Computed values

At the PBE level, Sc2HfGeO7 in Cm (at 5 GPa) shows a volume of 11.4 Å³/atom.
According to PET-OMAD-S (machine-learned potential), CoCuSi2 in Pmc21 has a volume of 12.2 Å³/atom.
According to rigid-ion Morse (force field), cubic BaTiO3 in Pm-3m (+1.5% biaxial strain in the (001) plane) has a volume of 13.0 Å³/atom. In experiments on unstrained BaTiO3 (Pm-3m), the volume is 12.87 Å³/atom (diffraction).
According to PET-MAD-S 1.6 (machine-learned potential), Hg2STe in P3m1 ((0001) in-plane biaxial strain of +1%) has a volume of 31.1 Å³/atom.
At the LDA level, PbTiO3 (PTO) in P4mm ((100) in-plane biaxial strain of +1.2%) shows a volume of 12.2 Å³/atom. As measured, unstrained PbTiO3 (P4mm) has a volume of 12.62 Å³/atom (298 K, diffraction).
At the PBEsol level, Sr2HfTiO6 in P4/mmm (external pressure of 6 GPa) shows a volume of 12.4 Å³/atom.
According to BLYP, MgScS2I in I-4m2 ((001) in-plane biaxial strain of +1.5%) has a volume of 28.8 Å³/atom.
According to PBE, PdFe in Pm-3m (remark: not the ground state) has a volume of 14.2 Å³/atom.